{"compound": "Ta3Mo3ReOs", "space_group": "Ia-3", "method": "r²SCAN", "bulk elastic modulus [GPa]": 280}
{"compound": "Cd3SeS2", "space_group": "Fdd2", "method": "r2SCAN+rVV10", "bulk elastic modulus [GPa]": 60}
{"compound": "Co4Ni", "space_group": "P213", "method": "r²SCAN", "bulk elastic modulus [GPa]": 211}
{"compound": "GaVO3", "space_group": "R3c", "method": "r2SCAN+U", "bulk elastic modulus [GPa]": 224}
{"compound": "LiNbFe2P2", "space_group": "Pmma", "method": "r²SCAN", "bulk elastic modulus [GPa]": 139}
{"compound": "Bi2Ru2O7", "space_group": "Fd-3m", "method": "r²SCAN", "bulk elastic modulus [GPa]": 189}
{"compound": "FeSe", "space_group": "P4/nmm", "method": "r²SCAN", "bulk elastic modulus [GPa]": 19, "measured": "bulk modulus = 31 GPa (high-resolution neutron powder diffraction)"}
{"compound": "NbW3O8", "space_group": "Pmmm", "method": "GGA-PBEsol", "bulk elastic modulus [GPa]": 295}
{"compound": "Cs4CdSbAs", "space_group": "R3m", "method": "r²SCAN", "bulk elastic modulus [GPa]": 11}
{"compound": "Co4Si7", "space_group": "R-3m", "method": "r²SCAN", "bulk elastic modulus [GPa]": 207}
{"compound": "PbIrO4", "space_group": "P1", "method": "r²SCAN", "bulk elastic modulus [GPa]": 95}
{"compound": "TcSiO4", "space_group": "Cmmm", "method": "r²SCAN", "bulk elastic modulus [GPa]": 278}
{"compound": "V7Tc7Ni3Al4B14", "space_group": "Amm2", "method": "r²SCAN", "bulk elastic modulus [GPa]": 263}
{"compound": "ilmenite-type CuVO3", "space_group": "R-3", "method": "r²SCAN", "bulk elastic modulus [GPa]": 168}
{"compound": "Pb11Mg18O40", "space_group": "C2/m", "method": "r²SCAN", "bulk elastic modulus [GPa]": 133}
{"compound": "Nb3Te4", "space_group": "P63/m", "method": "r2SCAN+rVV10", "bulk elastic modulus [GPa]": 66, "measured": "bulk modulus = 70 GPa (synchrotron powder X-ray diffraction in a diamond anvil cell)"}
{"compound": "FeTaO4", "space_group": "P2/c", "method": "r2SCAN+U+rVV10", "bulk elastic modulus [GPa]": 190}
{"compound": "Ti4GaB6", "space_group": "P-6m2", "method": "r²SCAN", "bulk elastic modulus [GPa]": 209}
{"compound": "Mn2VF6", "space_group": "P-31m", "method": "r2SCAN+U", "bulk elastic modulus [GPa]": 89}
{"compound": "CaY3Co4C4", "space_group": "P-42m", "method": "r²SCAN", "bulk elastic modulus [GPa]": 123}
{"compound": "Mn3S4", "space_group": "C2/m", "method": "r2SCAN+rVV10", "bulk elastic modulus [GPa]": 40}
{"compound": "Mn3FeB16", "space_group": "P2/m", "method": "r²SCAN", "bulk elastic modulus [GPa]": 280}
{"compound": "Zr6NS5O21F15", "space_group": "P1", "method": "r²SCAN", "bulk elastic modulus [GPa]": 15}
{"compound": "IrBeAl", "space_group": "I4mm", "method": "r²SCAN", "bulk elastic modulus [GPa]": 203}